| Formula | Symmetry | System | measured | Method | Remark | Result |
|---|---|---|---|---|---|---|
| Ru(CO)4···NH3 precursor complex on the gas-phase oxidative-addition pathway to RuH(NH2)(CO)4 | - | 2S+1 = 1 | - | r²SCAN-D4//ωB97X-D3(BJ) | not checked against measurements | ΔH(298 K) relative to separated reactants -98.1 kJ mol⁻¹ |
| MoSi2 (moly disilicide) | I4/mmm | (100) face, C11b-type, relaxed 1×1 slab of thickness 16.0 Å, cleaved between layers 1.60 Å apart, each surface terminated by Mo and Si, Mo site at a depth of 0.04 Å from the outermost atom | - | r2SCAN meta-GGA | - | outward relaxation relative to the bulk-terminated position -0.13 Å; in-plane shift Δr_∥ from the bulk lattice site 0.00 Å; q_Bader 0.08 e; nearest Mo–Si separation 2.507 Å |
| gas-phase dissociative electron attachment e⁻ + BMe(OMe)2 → BMe(OMe) + OCH3⁻ | - | - | - | CCSD(T)//ωB97X-D3(BJ) | not checked against measurements | thermochemical threshold E_th(0 K) 4.25 eV |
| gas-phase reaction cyclo[C(CH(CH3)2)CH2CH2C(CH3)CHCH] → cyclo[C(CH(CH3)2)CHCH2C(CH2)CHCH] + H2 | - | - | - | PBE0-D3(BJ) | not checked against measurements | Δ_rH(298 K) 130.2 kJ mol⁻¹; reaction entropy ΔS at T = 298 K and p = 1 bar 123 J/(mol K) |
| amorphous Si3N4 with surface densities of 4.3 NH2 and 4.3 NH per nm² | - | reaction [C4H7O2]* + Ru(EtCp)2 → EtCp* + [C4H7O2]Ru(EtCp) (Ru(EtCp)2 = bis(ethylcyclopentadienyl)ruthenium) at a full inhibitor layer of butanoic acid (bound by nPrCOOH + NH2* → C4H7O2* + NH3; 4.3 per nm²), less one molecule per cell,, simulation cell cross-section 1.16 nm² | - | HSE06-D3(BJ)//r²SCAN+rVV10 | not checked against measurements; from a constrained structure, not a true saddle; its edge-sharing tetrahedra may be unusually reactive; one patch of a glass that a learned potential made; the slab has a lower form | transition-state energy relative to the separated reactants 4.88 eV; activation barrier from the adsorbed state 5.66 eV |
| amorphous 5:1:6 indium-gallium-zinc oxide | - | In atom (bonded to 6 O; 2.61 Å from the defect) at interstitial H (charge -1; as a hydroxyl; nearest metals Zn at 2.4 Å, In at 2.6 Å, In at 2.8 Å, In at 2.9 Å and In at 3.1 Å) | - | r2SCAN meta-GGA | such values missed their lab check, which had only other elements; a learned potential made the glass; metals trap two of the electrons, and in HSE06 such forms are almost never as stable as charge +1; includes a lasting rearrangement of the glass | indium-115 quadrupolar coupling C_Q -256 MHz; quadrupole asymmetry parameter η 0.54 |
| intermediate in the aqueous cleavage of the Ga-O bond of GaF2(H2O)-OGa(OH)2(H2O) (a cluster model of Ga2O3) by HF with H3O⁺ | - | 3 further explicit waters, etchant at 1 mol/L, its parts already together, a path on which the metal first binds the new group; at this point: with the bond whole and a new group other than water on the metal | - | ωB97M-V/SMD//B3LYP-D4 | - | WBI of the Ga–O bond to the leaving group 0.47; IAO charge on the central Ga atom 1.46 e; IAO charge q(O) of the leaving atom -0.81 e |
| H⁺ fragment ion production via e⁻ + Co(O)H2 → Co(O)H + H⁺ + 2e⁻ in the gas phase | - | - | - | ωB97M-V//ωB97X-D3(BJ) | not checked against measurements; unsure, as CCSD(T) disagrees; the double hybrid and the other functionals disagree; a species has a lower, rearranged form; the neutral has a lower form | thermochemical threshold E_th(0 K) 14.83 eV |
| gas-phase dissociative ionization e⁻ + SiH3Ph → SiH2Ph⁺ + H + 2 e⁻ | - | - | - | r²SCAN-D4//ωB97X-D3(BJ) | not checked against measurements | thermochemical threshold E_th(0 K) 10.51 eV |
| gaseous InCl2Br | - | name: bromodichloroindium | - | ωB97X-D3(BJ) | - | central atom–ligand distance d(In–Cl) 2.286 Å; interatomic distance d(In-Br) 2.411 Å; bond angle ∠(Br–In–Cl) 121 °; Cl-In-Cl bond angle 119 ° |
| GaMe3 adsorbed on bare GaAs(110) | - | coverage 0.74 per nm², reacted: split into GaC2H6 (on As) and CH3 (on Ga), 1 Ga-C bond opened | - | rev-vdW-DF2//r²SCAN+rVV10 | the same calculation in r2SCAN+rVV10 missed its lab check; other products may be lower | E_ads for reactive adsorption from the gas phase (negative if exothermic) -1.14 eV |
| InGaZnO4 (amorphous) | - | O atom (bonded to 1 In, 1 Ga and 2 Zn; to 1 In, 2 Ga and 1 Zn without the defect; 3.55 Å from the defect) at interstitial H (charge +1; as a hydroxyl; nearest metals Ga at 2.5 Å, In at 2.6 Å, In at 2.7 Å, In at 2.9 Å and Ga at 2.9 Å) | - | r2SCAN meta-GGA | such values missed their lab check; a learned potential made the glass; includes a lasting rearrangement of the glass; the sign means little, as η is near 1 | ¹⁷O quadrupolar coupling constant C_Q 2.47 MHz; quadrupole asymmetry parameter η 0.93 |
| gas-phase ion-pair formation e⁻ + HNsBu2 → CH3CH2CH(CH3)NHC(CH3)CH2CH3⁺ + H⁻ + e⁻ | - | parent molecule: di-sec-butylamine | - | r²SCAN-D4//ωB97X-D3(BJ) | not checked against measurements | thermochemical threshold E_th(0 K) 7.62 eV |
| amorphous oxide of In and Zn in the atomic ratio 2:1 | - | O atom (bonded to 3 In and 1 Zn; 3.77 Å from the defect) at interstitial H (charge +1; as a hydroxyl; nearest metals Zn at 2.7 Å, In at 2.7 Å, In at 2.9 Å, Zn at 3.0 Å and In at 3.2 Å) | - | LAK on r²SCAN geometries | such values missed their lab check; a learned potential made the glass | ¹⁷O quadrupolar coupling constant C_Q 2.53 MHz |
| aqueous-phase hydrolysis of the Si-O linkage by water in the Si(OH)3-OSiF3 cluster representing SiO2 | - | associative route in pure H₂O, 3 explicit waters in addition to the reactants | - | ωB97M-V/SMD//B3LYP-D4 | this method missed its lab check | complexation free energy at 25 °C (reactant complex minus separated reactants) 7.9 kJ mol⁻¹; Gibbs energy of activation Δ‡G for TS1 measured from the isolated reactants (formation of the Si-O bond, 25 °C) 40.3 kJ mol⁻¹; free energy of intermediate 1 (adduct) at 25 °C with respect to the separated reactants 29.5 kJ mol⁻¹; ΔG(separated reactants → adduct Int2) at 25 °C 52.9 kJ mol⁻¹; Gibbs energy ΔG of the Si–O bond-breaking transition state TS3 at 25 °C referenced to infinitely separated reactants 73.5 kJ mol⁻¹; Gibbs free energy of the product complex relative to the separated reactants at 25 °C 23.0 kJ mol⁻¹ |
| gaseous AsCl(SH) | - | name: chloro(sulfanyl)arsenic | - | ωB97M-V//ωB97X-D3(BJ) | not checked against measurements | ionization energy (adiabatic) 7.95 eV |
| AlF on Al/Co-terminated CoAl(110) | - | - | - | optB88-vdW//rev-vdW-DF2 | the same calculation in rev-vdW-DF2 missed its lab check | adsorption energy ΔE_ads (exothermic negative) -2.75 eV; formation energy (reference species: Al(s), HF(g), H2(g)) -2.91 eV |
| isolated Cu atom on suspended pristine bilayer SiO2 (hexagonal) | - | - | - | RPBE on r²SCAN+rVV10 geometries | the same calculation in r2SCAN+rVV10 missed its lab check | binding energy at the most stable site, relative to the free atom (positive = bound) -0.58 eV; E_TS − E_free atom for penetration through the sheet 0.82 eV |
| Al (aluminium) | Fm-3m | Y_Al at the (111) CTB | - | RPBE on rescaled r²SCAN geometries (VASP) | not checked against measurements; the reference site may not be converged | E_seg at the site nearest the fault plane, negative for binding -0.070 eV; ΔE_seg (most favorable site near the fault, negative = segregation favored) -0.093 eV |
| amorphous SiO2 with 4.1 Si-CH3 per nm² | - | N atom (in F2N; bonded to 2 F, and to C of the surface) of reacted NF3 (split into CH3F2N (with CH3 from the slab, with no bond to the surface) and F (on Si)), coverage 0.69 per nm² | - | r²SCAN on r²SCAN+rVV10 geometries | one small patch, and a learned potential made the glass; other products may be lower | atoms-in-molecules (AIM) charge on N in the ground state 0.15 e; final-state Bader charge of N, including the core-hole charge 0.07 e; core-hole-induced increase in the adsorbate's Bader electron count (overestimates CT) 0.37 |
| fluorite-type NbH2 | Fm-3m | - | volume = 7.92 Å³/atom (diffraction) | rev-vdW-DF2 | - | atomic volume 7.8 Å³/atom |
| K4P3 | Cmcm | relaxed using the r2SCAN functional, a the shortest axis and c the longest | - | LAK | without dispersion, so weakly bound layers or chains may lie too far apart | specific Sharvin conductance, (111) plane 0.161 ×10¹⁵ S/m² |
| W | Im-3m | Si on W's site at the top of the slip by 1/2[1-11] on (110) | - | RPBE on r²SCAN geometries | not checked against measurements | E_seg at the site nearest the fault plane, negative for binding -0.807 eV |
| H/Si(110) (H-capped everywhere but the reacting site) | - | band of the wag of BH2 bonded to Si (one mode per cell) at the reacting site after the step BH3(g) → BH2* + H* (at two bonded surface atoms (bare Si and bare Si)), supercell cross-section 1.3 nm² | - | rev-vdW-DF2 | the product may have lower forms | harmonic frequency ω 839 cm⁻¹ |
| tantalum–copper interface formed by joining the bcc Ta(110) and fcc Cu(111) surfaces | - | stack given from the bottom upwards, 10:14 matched surface cells, coherency strain up to 1.6%, azimuthal misorientation 9° between successive crystals' close-packed rows | - | r2SCAN meta-GGA | this method missed its lab check; an idealized interface | work of adhesion between the lower Ta and the upper Cu 3.51 J/m^2 |
| AlN (aluminium nitride) | P6_3mc | threading screw dislocation (TSD), pure screw, b = [0001] along its own line, minimum-energy core found, supercell with a ±b pair spaced 19 Å apart | - | HSE06 on r²SCAN geometries | this method missed its lab check | topmost filled level measured from the top of the bulk valence band, at a bulk gap of 5.59 eV 0.96 eV; lowest unoccupied level relative to the bulk VBM (bulk band gap 5.59 eV) 4.46 eV |
| Ru(cyclo[C(CH2CH2)CHCHCHCHCH])(chd) adsorbed on Ru(10-15) | - | chd: 1,3-cyclohexadiene | - | rev-vdW-DF2 | a bond is so stretched that an adsorbate may be little more than its pieces; some starts fell apart, so it may be short-lived | shortest bond from adsorbate Ru to surface Ru 2.56 Å; nearest surface Ru distance from adsorbate C 2.13 Å; nearest surface Ru distance from adsorbate H 1.97 Å; maximum C–C bond distance in the adsorbate 1.55 Å; r_max(Ru–C), adsorbate-internal bonds 2.29 Å; adsorbate C–H bond length 1.15 Å |
| isolated Sb⁰–Cs⁰ atom pair | - | lowest state found, impact parameter b = 0, vs. E_cm | - | scalar-relativistic Hartree-Fock | not checked against measurements | apsis of the collision at 1 eV 2.801 Å; apsis of the collision at 3 eV 2.486 Å; apsis of the collision at 10 eV 2.032 Å; apsis of the collision at 30 eV 1.686 Å; apsis of the collision at 100 eV 1.324 Å; apsis of the collision at 300 eV 1.028 Å |
| an O vacancy in amorphous In-Ga-Zn oxide (In:Ga:Zn = 2:3:1) | - | 174-atom sample no. 5, Fermi level at the conduction band minimum, against ½O2 | - | HSE06 (relaxed in HSE06) | a learned potential made the glass; not checked against measurements | formation energy of the energetically most favourable site, charge 0 2.71 eV |
| HfF4(100) slab | - | reaction HfI3* + F* + HI(g) → HfI4* + HF(g) at a top Hf atom (originally bonded to 6 F), 1.52 nm^2 surface supercell | - | HSE06-D3(BJ)//r²SCAN+rVV10 | not checked against measurements | reaction energy of the ligand uptake step 0.89 eV |
| AlF3 on Mo(111) | - | - | - | r²SCAN+rVV10//rev-vdW-DF2 | the same calculation in rev-vdW-DF2 missed its lab check | adsorption energy ΔE_ads (exothermic negative) -3.82 eV; formation energy (reference species: Al(s), HF(g), H2(g)) -7.61 eV |
| H2 dissociation (H2* → 2 H*) on Ir(111) with 1.9 preadsorbed CH2CHCH2 per nm² | - | cell cross-section 1.03 nm^2 | - | optB88-vdW//rev-vdW-DF2 | the same calculation in rev-vdW-DF2 missed its lab check on clean surfaces' barriers; the saddle is mainly another motion than the bond's breaking; the clean surface's value is doubtful | change in transition-state energy from the clean surface, with both energies relative to the gas 0.06 eV |